Computed values

trirutile Bi$_2$MgO$_6$ (001) surface, 9.8 Å film; PBEsol+D3(BJ); specific surface energy 2.02 J m-2
Ag$_3$Au (001) surface (Cmcm, no. 63), 9.4 Å film; rMS-RPBEl; vacuum work function 4.32 eV
CuSiO$_3$ (Pmma, no. 51); TPSSh (remark: not the ground state; doubtful); calculated largest gap near E$_F$ 2.272 eV; vs experiment: CuSiO3 (dehydrated dioptase, R-3): band gap 3.52 eV (powder, 300 K, UV-VIS reflectance)
Mn$_3$LiNaTe$_4$ (Cm, no. 8); HSE06; net magnetization 1.67 μB/atom
RuTi$_3$ (010) surface (Immm, no. 71), 8.9 Å film; r2SCAN; density of states within about 0.2 eV of the Fermi energy 1.067 states/eV per atom
AlNiRuMn (110) surface (F-43m, no. 216), 8.2 Å film; MACE-MPA-0 (machine-learned potential); specific surface energy 1.94 J m-2
GaIr$_4$La$_2$Si$_3$ (C222, no. 21), Gd$_{La}$, 1 in 6; MACE-MPA-0 (machine-learned potential); ΔE$_{sub}$ -0.09 eV
CuPtLa$_2$Ge$_4$ (C2, no. 5), K$_{La}$ (next to 4 Cu, 10 Ge and 1 Pt), 1 in 8; PBEsol; ΔE$_{sub}$ 2.74 eV